Compound & Symmetry & System & Theory & Remark & Result & measured \\
\hline
PZT 50/50 & Pmm2, no. 25 & -0.8% isotropic strain within the (001) plane & PBEsol & doubtful & harmonic average of the effective mass of holes over crystal directions 0.505 m0 & - \\
PbSnO2Se & I4mm & at 9 GPa & MACE-MPA-0 (machine-learned potential) & - & atomic volume 16.0 Å^3/atom & - \\
AgRuOS & R3m & - & r2SCAN & - & electronic DOS in a window of about ±0.2 eV centered on the Fermi energy 0.434 states/eV per atom; average Fermi velocity 2.557 10⁵ m/s; near-E$_F$ spin polarization -89.79 %; maximum site-projected spin moment 0.995 μB & - \\
Ga$_2$SeS & - & 2D slab, ε$_{biax}$ = +4% in plane & PBE+D3 & - & minimum optical phonon frequency ω$_{min}$ at the Γ point (imaginary modes negative) 63.24 cm-1 & - \\
molybdenum ditelluride & - & 2D slab & HSEsol & - & ionisation energy 5.30 eV & - \\
TiTaRu4 & F-43m & - & WC & - & electronic DOS in a window of about ±0.2 eV centered on the Fermi energy 1.280 states/eV per atom & - \\
Hf2ZrSnO8 & P-4m2 & - & SevenNet-l3i5 (machine-learned potential) & - & minimum optical phonon frequency ω$_{min}$ at the Γ point (imaginary modes negative) -46.55 cm-1 & - \\
CuF & I4/mmm & - & r2SCAN & - & magnetic moment per atom 0.04 μB/atom & - \\
Au$_2$AgGe & Amm2, no. 38 & - & PBEsol & - & ΔE$_f$ 0.04 eV per atom & - \\
W2MoCrN4 & P3m1 & - & SevenNet-0 (machine-learned potential) & - & ΔE$_f$ -0.39 eV per atom & - \\
cubic lead hafnate & Pm$\bar{3}$m, no. 221 & - & LDA & - & calculated VBM–CBM gap 2.39 eV & PbHfO3 (perovskite, Pbam): band gap = 3.4 eV (optical measurement) \\
SnGeSe$_2$ & Pmn2$_1$, no. 31 & +1.6% biaxial strain in (010), no Poisson relaxation & rev-vdW-DF2 & - & calculated VBM–CBM gap 0.59 eV & - \\
Ba$_2$ZrMnO$_6$ & P4/mmm, no. 123 & - & PBEsol & - & magnetic moment per atom 0.30 μB/atom & - \\
Y$_2$ScInN$_4$ & P2/m, no. 10 & -0.5% isotropic strain within the (010) plane & PBEsol & - & atomic volume 13.0 Å^3/atom & - \\
Lu$_2$TaNbO$_8$ & P2, no. 3 & - & MACE-MPA-0+D3(BJ) (machine-learned potential) & - & ΔE$_f$ -3.44 eV per atom & - \\
IrNi$_3$Ge$_2$Si$_2$ & Pm, no. 6 & +1% isotropic strain within the (001) plane & revPBE & - & atomic volume 14.0 Å^3/atom & - \\